Simulation summary

* 1T-SnSe2 (P-3m1): PET-MAD-S 1.6+D3(BJ) (machine-learned potential) volume per atom 26.1 Å3/atom [experimental value: volume = 25.64 Å³/atom (diffraction)]
* LaYO3 (P3m1), at 20 GPa: DFT-PBE volume per atom 13.4 Å3/atom
* 2H-WSe2 (P63/mmc), +3% biaxial strain in the (0001) plane: PET-MAD-S 1.6+D3(BJ) (machine-learned potential) volume per atom 21.9 Å3/atom [experimental value: unstrained WSe2 (P63/mmc): volume = 20.15 Å³/atom (diffraction)]
* Cd$_{2}$WMoO$_{8}$ (#3), ε_[001] = +1.2%, uniaxial: PBE+rVV10L volume per atom 12.9 Å3/atom
* WMoO$_{6}$ (#129), +1% (110) biaxial strain: PET-MAD-S 1.6 (machine-learned potential) volume per atom 14.4 Å3/atom
* MgZn4S5 (R3m), at 4 GPa: BLYP volume per atom 20.8 Å3/atom
* VTa2NbN4 (P3m1), at 4.5 GPa: DFT-r2SCAN volume per atom 12.2 Å3/atom
* Mg$_{2}$Zn$_{2}$S$_{3}$Se (#38), +1% (100) biaxial strain: PET-OMat-S+D3(BJ) (machine-learned potential) volume per atom 21.9 Å3/atom
* δ-molybdenum mononitride (#186), +0.8% (0001) biaxial strain: PET-OMat-S (machine-learned potential) volume per atom 10.2 Å3/atom [experimental value: unstrained MoN (P63mc): volume = 10.01 Å³/atom (diffraction)]
* ScVPSb (#186), P = 20 GPa: PW91 volume per atom 16.2 Å3/atom
* gallium mononitride (#194): DFT-PBE volume per atom 11.7 Å3/atom [experimental value: GaN (P63mc): volume = 11.52 Å³/atom (diffraction)]
* HgPbSSe (#25): DFT-PBE volume per atom 33.5 Å3/atom
* MgCd$_{2}$ZnS$_{4}$ (#8): MACE-MPA-0+D3(BJ) (machine-learned potential) volume per atom 23.0 Å3/atom
* MnCo$_{3}$ (#221): DFT (LDA) volume per atom 9.8 Å3/atom
* TaNbV (#74), -2.25% (001) biaxial strain: DFT-PBE volume per atom 16.6 Å3/atom
* ZrFe6Si6 (P6/mmm): PET-OMat-S (machine-learned potential) volume per atom 12.3 Å3/atom
* SiC (P3m1): PW91 volume per atom 10.5 Å3/atom [experimental value: SiC (R3m): volume = 10.33 Å³/atom (diffraction)]
* ZnSnO$_{2}$ (#99), P = 2 GPa: r2SCAN+rVV10 volume per atom 15.5 Å3/atom
* C14 TiMn$_{2}$: DFT-PBE volume per atom 12.7 Å3/atom [experimental value: volume = 13.38 Å³/atom (diffraction)]
* TaZrCN (P3m1), -2.4% uniaxial strain along [1-100]: r2SCAN+D3(BJ)-ATM volume per atom 11.7 Å3/atom
* FeCoPtNi (Pmmm): EAM (force field) volume per atom 11.7 Å3/atom
* ScHf2Nb (Pmm2), -1% biaxial strain in the (001) plane: DFT-PBEsol volume per atom 20.6 Å3/atom
* Zr$_{3}$Ti$_{2}$Si$_{3}$ (#193): DFT-r2SCAN volume per atom 17.5 Å3/atom
* SrNi2Ag3 (P6/mmm), -1% biaxial strain in the (0001) plane: MACE-MPA-0 (machine-learned potential) volume per atom 19.2 Å3/atom
* BiSbSeTe$_{2}$ (#8), +1.5% (001) biaxial strain: PBE+D3(BJ) volume per atom 31.1 Å3/atom
* Ba$_{2}$ZrPbO$_{6}$ (#123), P = 8 GPa: DFT-PBEsol volume per atom 14.4 Å3/atom
* CuBO$_{2}$ (#14): DFT-PBEsol volume per atom 11.1 Å3/atom
* ZnSc2Se2Te2 (C2): SevenNet-l3i5 (machine-learned potential) volume per atom 32.5 Å3/atom
* CaF2 (Fm-3m), +1.2% biaxial strain in the (001) plane: DFT-PBEsol volume per atom 13.5 Å3/atom [experimental value: unstrained CaF2 (Fm-3m): volume = 13.50 Å³/atom (100 K, diffraction)]
* Sn$_{2}$TaNb$_{3}$Ge$_{4}$Sb$_{2}$ (#107): DFT-PBEsol volume per atom 18.7 Å3/atom
* tantalum diboride (#194): DFT-PBEsol volume per atom 9.7 Å3/atom [experimental value: TaB2 (P6/mmm): volume = 8.93 Å³/atom (diffraction)]
* SnSiC$_{2}$ (#160): PET-MAD-S 1.6+D3(BJ) (machine-learned potential) volume per atom 13.1 Å3/atom